Simulation summary

PBE+D3(BJ) run on TiWS2Se2 (P3m1, no. 156) finished: volume per atom = 19 Å³/atom
PBEsol run on La2ScAlO6 (R-3, no. 148), biaxial ε_∥ = +1.6%, (0001) plane finished: volume per atom = 12 Å³/atom
PET-OMat-S (machine-learned potential) run on Mn2Co3Ni3 (P-4m2, no. 115) finished: volume per atom = 11 Å³/atom
PET-MAD-S 1.6 (machine-learned potential) run on HfNb2Mo3N6 (P3m1, no. 156), uniaxially strained by -1.5% along [1-100] finished: volume per atom = 11 Å³/atom
PBEsol run on SiO2 (I4/mmm), at 3 GPa finished: volume per atom = 17 Å³/atom [observed: SiO2 (P3221) at ambient pressure: volume 12.54 Å³/atom (diffraction)]
PBE+D3(BJ) run on AlPS4 (I222) finished: volume per atom = 24 Å³/atom [observed: AlPS4 (P222): volume 23.99 Å³/atom (diffraction)]
PET-OMat-S (machine-learned potential) run on PVO4 (Cmmm, no. 65), biaxial ε_∥ = -2.4%, (001) plane finished: volume per atom = 9 Å³/atom [observed: unstrained PVO4 (Cmcm): volume 10.65 Å³/atom (diffraction)]
r²SCAN run on HfWO5 (Pmn21), at 8 GPa finished: volume per atom = 14 Å³/atom
PBEsol run on L12 TiZn3, uniaxially strained by -1% along [110] finished: volume per atom = 14 Å³/atom [observed: unstrained TiZn3 (Pm-3m): volume 15.20 Å³/atom (diffraction)]
PBE run on RuCoCuAl3 (Amm2, no. 38), uniaxially strained by +2.4% along [100] finished: volume per atom = 13 Å³/atom
PBE run on MoPb2 (P6422), -0.75% uniaxial strain along [1-100] finished: volume per atom = 22 Å³/atom
PBE run on crednerite CuMnO2 (remark: not the ground state) finished: volume per atom = 12 Å³/atom [observed: volume 11.38 Å³/atom (diffraction)]
PBEsol run on ZrSi5N8 (F-43m, no. 216) finished: volume per atom = 9 Å³/atom
PBE run on Cd3SeTe2 (P3m1, no. 156), uniaxially strained by +1% along [1-100] finished: volume per atom = 34 Å³/atom
MACE-MPA-0 (machine-learned potential) run on Mg2Zn (P-6m2, no. 187) finished: volume per atom = 20 Å³/atom
PET-OMat-S (machine-learned potential) run on ordered Ta0.5Nb0.5C (R-3m, no. 166), at 1.5 GPa finished: volume per atom = 11 Å³/atom